DFT results

ordered Sc₀.₂₅Ga₀.₂₅Al₀.₅N (No. 156), ε_biax = +0.75% in the (0001) plane / PBEsol / computed direct band gap: 3.070 eV
ZrHfGeN (No. 160), at the lattice parameters of ZrHfSiN / PBEsol / mean NN distance: 2.361 angstrom / average distance from the Ge site to its 6 nearest neighbors: 2.813 angstrom
Mn₃Co₄ (No. 166), ε_biax = -3% in the (0001) plane / PET-OMat-S (machine-learned potential) / E(ε) − E(0): 40.87 meV/atom / average in-plane stress (tensile positive): -23.93 GPa
β-bismuth monoiodide (No. 12), ε_biax = +3.6% in the (100) plane / r2SCAN+D3(BJ) / a: 14.36 angstrom / unit-cell edge length b: 4.535 angstrom / lattice constant c: 11.00 angstrom / volumetric mass density: 6.555 g cm⁻³ / mean NN distance: 3.098 angstrom / smallest first-neighbour distance of bismuth: 3.055 angstrom; vs experiment: BiI (C2/m): a = 14.251, b = 4.43, c = 19.976 Å (single crystal, 300 K, single-crystal X-ray diffraction, on the paper's own axes)
In2TaVO8 (Amm2), +2.4% uniaxial strain along [010] / PBEsol / E(ε) − E(0): 3.196 meV/atom / σ_uniaxial (tensile > 0): 3.064 GPa
CsRbTeI₆ (No. 216), +4.5% [001] uniaxial strain / PBE / computed direct band gap: 1.607 eV
ZnSiO3 (Imm2), started as Cm / RPBE / computed energy band gap: 2.62 eV
wurtzite InP (P63mc) / LDA / lowest ω_opt(Γ) (< 0 if imaginary): 50.83 cm^-1
Si6C5Ge (Cm), -1.2% biaxial strain in the (001) plane / PBE / longest Ge bond length in the first coordination shell: 2.263 angstrom / lattice strain Δd/d0 of the (001) planes: 0.576 %
Pd3Ir (C2/c) / PET-OMat-S (machine-learned potential) / cell volume per atom: 15.0 Å³/atom
gamma′-WCo₃ / r2SCAN / cell volume per atom: 11.3 Å³/atom; vs experiment: WCo3 (P63/mmc): volume = 11.69 Å³/atom (diffraction)
sodium chromite (No. 12), under +1.12% shear between [010] and [001] / r2SCAN / computed energy band gap: 2.59 eV